Computed values

Al1 In1 N3 Y1 [P3m1] by DFT-r2SCAN -> V/N 11.8 Å³ per atom
As2 Cr1 O9 Sr2 [P21/m] by DFT-r2SCAN -> magnetization M 0.14 Bohr magnetons per atom
Ge5 N8 Si1 [F-43m], +3% biaxial strain in the (111) plane, other dimensions held by DFT-PBE -> strain energy 30.11 meV atom⁻¹, direction-averaged in-plane stress σip (positive for tension) 15.36 GPa
B5 Ga1 N4 P2 [Amm2], at 4.5 GPa by HSE06@PBE -> calculated direct band gap 1.021 eV
B1 N2 Sb1 [P-6m2] by rVV10 -> V/N 13.1 Å³ per atom
CsRbTiCl6 [F-43m] by SevenNet-l3i5 (machine-learned potential) -> E_f -1.87 eV atom⁻¹
ferrite (Fe) by DFT-r2SCAN -> V/N 11.8 Å³ per atom [measured: volume = 11.78 Å³/atom (diffraction)]
In1 N4 Y3 [R-3m] by DFT (LDA) -> bulk modulus B 183 GPa
Ba1 Hf2 O6 Sr1 [Imm2], +1.12% shear strain between [100] and [010] by MS2 (remark: doubtful) -> mh* (harmonic average over directions) 2.027 m₀
dhcp Pd by DFT-PBEsol -> mean density of states in a window of roughly ±0.2 eV centred on EF 2.166 states/eV per atom, mean Fermi speed 2.376 10⁵ m/s, isotropic shear modulus μ (Hill approximation) 45.65 GPa, Hill Young's modulus EH 127.4 GPa, elastic constant C11 267.5 GPa, elastic constant C12 191.3 GPa [measured: Pd (Fm-3m): shear modulus = 44 GPa (ultrasonic pulse-echo overlap), Young's modulus = 112 GPa]
S1 Se1 Zn2 [P3m1], -1% biaxial strain in the (0001) plane by DFT-r2SCAN -> strain energy 2.305 meV atom⁻¹, direction-averaged in-plane stress σip (positive for tension) -1.507 GPa
Ge5 Pb3 [Pm] by DFT-r2SCAN -> mean density of states in a window of roughly ±0.4 eV centred on EF 0.159 states/eV per atom